First-principles data

At the SOGGA11 level, Sc6In3P2N (space group C2/m) shows a volume of 21.4 Å³/atom. According to DFT (LDA), Cr2Co (space group Fd-3m) (-1% biaxial strain in the (111) plane) has an energy relative to the unstrained cell of 2.985 meV/atom and a mean in-plane stress, positive in tension of -4.245 GPa. At the DFT-HSE06 level, ferroelectric lithium metaniobate ((0001) in-plane biaxial strain of +0.5%) shows a calculated band gap of 5.03 eV. Experiment gives unstrained LiNbO3 (R3c) an optical gap of 3.81 eV (optical absorption). According to optB88-vdW, CrNa<sub>2</sub>Te<sub>4</sub>Ti (space group P2/m) has a spin polarisation near the Fermi level of 98.52 % and a largest spin moment on one atom of 3.280 μB.